Zr$_2$TiGeO$_8$ (No. 8), +1% (100) biaxial strain | r2SCAN meta-GGA | strain energy: 1.454 meV/atom | average in-plane stress (tensile positive): 2.073 GPa
Al$_2$AsSb (No. 160), +0.8% (10-10) biaxial strain | revPBE+D3(BJ) (remark: without LO-TO splitting) | ω$_{max}$(Γ): 370 cm-1
rock-salt ZrN (Fm-3m), +1.5% uniaxial strain along [001] | PET-OMAD-S (machine-learned potential) | cell volume per atom: 11.9 Å³/atom; vs measured: unstrained ZrN (Fm-3m): volume = 11.99 Å³/atom (diffraction)
SnSi$_2$O$_6$ (No. 21) | rigid-ion Morse (force field) | cell volume per atom: 16.8 Å³/atom
Mn$_3$PtN (No. 115), -1.2% (001) biaxial strain | DFT (PBEsol) | out-of-plane strain normal to (001): 0.797 %
Zr$_3$Si$_5$C$_4$Ge$_4$ (No. 156), under 5 GPa pressure | r2SCAN meta-GGA | lattice parameter a: 3.479 Å | lattice parameter c: 25.50 Å | volumetric mass density: 4.675 g/cm3 | mean NN distance: 2.116 Å | average Zr-site bond length (first coordination sphere): 2.125 Å
PbRu$_2$SnO$_6$ (No. 146) | DFT (PBE) (remark: doubtful: it relaxed to a cell whose proportions differ from the given one's by over 8%; without LO-TO splitting) | ω$_{max}$(Γ): 543 cm-1
LaLuO$_3$ (No. 156) | HSE06 hybrid DFT | calculated E$_g$^dir: 6.000 eV; vs measured: LaLuO3 (perovskite, Pnma): optical gap = 5.6 eV
trigonal Se (P3221), -2.25% uniaxial strain along [11-20] | rev-vdW-DF2 (remark: doubtful: it relaxed to a cell whose proportions differ from the given one's by over 8%) | cell volume per atom: 24.9 Å³/atom; vs measured: unstrained Se (P3121): volume = 27.26 Å³/atom (diffraction)
TaAg$_3$ (No. 221), uniaxially strained by -1.5% along [111] | DFT (PBE) | DOS within ~0.2 eV of E$_F$: 1.870 states/eV per atom | σ$_{uniaxial}$ (tensile > 0): -1.643 GPa
Ta6VSiC4 (P-6m2) | r2SCAN meta-GGA | cell volume per atom: 13.1 Å³/atom
InYAl$_2$N$_4$ (No. 8) | DFT (PBEsol) | mean distance d$_{avg}$ of the 4 nearest atoms from the Y site: 2.179 Å
TiAl3-type TaGa$_3$, under 3 GPa pressure | PET-OMat-S (machine-learned potential) | cell volume per atom: 15.7 Å³/atom; vs measured: TaGa3 (I4/mmm) at ambient pressure: volume = 16.05 Å³/atom (diffraction)
Cd$_4$Hg$_2$SSe$_5$ (No. 156) | DFT (PBE) | lowest Γ-point phonon frequency excluding acoustic modes (imaginary reported as negative): 18.76 cm-1
GaBN$_2$ (No. 189) | r2SCAN+rVV10 | cell volume per atom: 11.2 Å³/atom
CoHgAsBr (No. 156) | DFT (PBE) | average band velocity magnitude at E$_F$: 2.717 10⁵ m/s
NaAs (P212121), at 4 GPa | DFT (PBEsol) | cell volume per atom: 21.2 Å³/atom
Ta3Mn2C (P4132) | DFT (PBE) | enthalpy of formation: -0.16 eV/atom
GaCdInO$_4$ (No. 160), under 7.5 GPa pressure | mBJ (remark: doubtful) | hole effective mass m$_h$* harmonically averaged over directions: 2.180 m_0
Ti$_2$IrNiSi$_2$ (No. 31), under biaxial strain of +3% in the (100) plane, other dimensions fixed | r2SCAN meta-GGA | DOS within ~0.4 eV of E$_F$: 0.636 states/eV per atom | strain energy: 32.86 meV/atom | average in-plane stress (tensile positive): 12.15 GPa
WReS$_6$ (No. 123) | PET-MAD-S 1.6 (machine-learned potential) | enthalpy of formation: 0.02 eV/atom
Mg$_2$IBr$_3$, 2D slab | r2SCAN meta-GGA | hole effective mass m$_h$* harmonically averaged over directions: 0.592 m_0 | average two-dimensional elastic modulus E$_{2D}$: 23.53 N/m
Ga$_2$Al$_3$BP$_6$ (No. 156) | DFT (PBE) | volumetric mass density: 2.978 g/cm3 | mean NN distance: 2.279 Å | lattice parameter a: 3.777 Å | lattice parameter c: 18.82 Å | average P-site bond length (first coordination sphere): 2.325 Å
Cr$_3$FeO$_6$ (No. 146) | rigid-ion Morse (force field) | lowest Γ-point phonon frequency excluding acoustic modes (imaginary reported as negative): 229.1 cm-1
Cu$_2$GaInSe$_4$ (No. 82), under biaxial strain of +2.4% in the (001) plane, other dimensions fixed | DFT (PBEsol) | mean NN distance: 2.459 Å | minimum first-shell coordination distance d$_{min}$ of Ga: 2.480 Å | longest Ga bond length in the first coordination shell: 2.480 Å
MgZnSe$_2$ (No. 156) | DFT (PBEsol) (remark: without LO-TO splitting) | ω$_{max}$(Γ): 292 cm-1
LuAgAs$_4$O$_{12}$ (No. 2) | PET-MAD-S 1.6 (machine-learned potential) | shear modulus (VRH average): 27.51 GPa | isotropic Young's modulus in the Voigt–Reuss–Hill (VRH) scheme: 68.00 GPa | Voigt-Reuss-Hill Poisson ratio ν$_{VRH}$: 0.236 | longitudinal sound speed in the polycrystalline material: 3.936 km/s | polycrystalline transverse sound velocity: 2.313 km/s | Debye temperature Θ$_D$ from the average sound velocity: 317.5 K
Ti$_3$AlC$_2$ (No. 194), uniaxially strained by +1% along [11-20] | DFT (PBE) | lattice parameter c: 18.62 Å | volumetric mass density: 4.191 g/cm3 | mean NN distance: 2.233 Å | minimum first-shell coordination distance d$_{min}$ of C: 2.075 Å | longest C bond length in the first coordination shell: 2.208 Å | mean transverse strain ε$_{trans}$: -0.183 %; vs measured: unstrained Ti3AlC2 (312 MAX, P63/mmc): c = 18.62 Å (powder); unstrained Ti3AlC2 (P63/mmc): density = 4.24 g/cm³ (ceramic)
MoPtSi (No. 216) | DFT (PBE) | lowest Γ-point phonon frequency excluding acoustic modes (imaginary reported as negative): 211.2 cm-1
KSnSb (P63mc) | r2SCAN meta-GGA | cell volume per atom: 36.8 Å³/atom; vs measured: volume = 35.89 Å³/atom (diffraction)
Mn$_2$Co$_3$Pt (No. 65) | DFT (PBEsol) | volumetric mass density: 11.34 g/cm3 | mean NN distance: 2.431 Å | lattice parameter a: 4.079 Å | length of lattice vector b: 12.15 Å | lattice parameter c: 2.848 Å | mean distance d$_{avg}$ of the 14 nearest atoms from the Mn site: 2.637 Å
Fe$_3$Co$_2$Ni (No. 123), -1.5% (001) biaxial strain | DFT (PBE) | out-of-plane strain normal to (001): 2.448 %